| formula | space group | system | method | remark | result | observed |
|---|---|---|---|---|---|---|
| β-HgS | F-43m | - | DFT (r2SCAN) | - | volume 26.0 Å³/atom | volume = 25.05 Å³/atom (diffraction) |
| Ga2AlN2P | P3m1 | - | DFT (r2SCAN) | - | density of states within about 0.2 eV of the Fermi level 0.059 states/eV per atom; Drude plasma energy (mean over directions) 1.720 eV; Drude plasma energy (in the basal plane) 1.876 eV; resistivity times mean free path, ρλ (mean over directions) 88.33 10⁻¹⁶ Ω m²; resistivity times mean free path, ρλ (in the basal plane) 70.85 10⁻¹⁶ Ω m²; resistivity times mean free path, ρλ (along c) 174.3 10⁻¹⁶ Ω m² | - |
| LiAgAsCl6 | C2 | - | optB88-vdW | - | volume 24.5 Å³/atom | - |
| A-type Y2O3 | P-3m1 | - | DFT (PBEsol) | - | lowest optical phonon at the zone centre (negative if imaginary) 140.2 cm⁻¹ | - |
| Ti4Mo | R-3m | - | LAK | - | volume 17.5 Å³/atom | - |
| V3Nb3Pt2 | Pmm2 | - | hybrid DFT (HSE06) | - | formation energy -0.45 eV/atom | - |
| BaRhCoAs2 | I-4m2 | - | DFT (r2SCAN) | - | density of states within about 0.2 eV of the Fermi level 0.767 states/eV per atom | - |
| HfZrNi4Al2 | P-6m2 | - | DFT (r2SCAN) | - | volume 14.3 Å³/atom | - |
| ordered Cd0.5Hg0.5Te | R3m | - | DFT (r2SCAN) | - | volume 35.4 Å³/atom | - |
| TlF | P4/nmm | at 0.5 GPa | vdW-DF3-opt2 | - | calculated band gap 2.79 eV | - |
| SrCuAs | P6_3/mmc | - | PET-OMAD-S (machine-learned potential) | - | volume 21.7 Å³/atom | - |
| CdHgZn2Se4 | Cm | +2% uniaxial strain along [100] | DFT (PBEsol) | - | calculated smallest direct gap 0.254 eV | - |
| ScInAl2N4 | R-3m | at 5 GPa | DD-RSH-CAM | - | calculated band gap 3.08 eV | - |
| ScHfN2 | R-3m | - | PET-MAD-S 1.6 (machine-learned potential) | - | volume 11.5 Å³/atom | - |
| HfNb2WP4 | Pmm2 | - | r²SCAN+SOC | - | formation energy -0.96 eV/atom | - |
| NbSi5C4Ge2 | P3m1 | - | DFT (r2SCAN) | - | volume 13.7 Å³/atom | - |
| LaTaNi2Ge2 | P-3m1 | - | MACE-MPA-0 (machine-learned potential) | without LO-TO splitting | highest zone-center phonon frequency 217 cm-1 | - |
| SiH | P-3m1 | - | HSE06+BSE | - | refractive index at 589 nm with excitons 3.052 | - |
| Mg5NbO6 | C2/m | - | DFT (r2SCAN) | without LO-TO splitting | highest zone-center phonon frequency 598 cm-1 | - |
| V4Al3 | I4/mmm | - | PET-OMat-S (machine-learned potential) | - | elastic constant C44 94.93 GPa; Poisson's ratio (Hill average) 0.283; longitudinal speed of sound in a polycrystal 7.172 km/s; transverse speed of sound in a polycrystal 3.944 km/s; elastic Debye temperature 536.9 K | - |
| Sc2H2ClBr3 | P3m1 | - | DFT (LDA) | - | bulk modulus 41 GPa | - |
| MgLaPd2Al | I-4m2 | - | MS2 | - | calculated band gap 0.00 eV | - |
| AlPOSe3 | P1 | - | DFT (r2SCAN) | without LO-TO splitting | highest zone-center phonon frequency 966 cm-1 | - |
| GaAl2As3 | C222 | - | DFT (LDA) | - | volume 22.4 Å³/atom | - |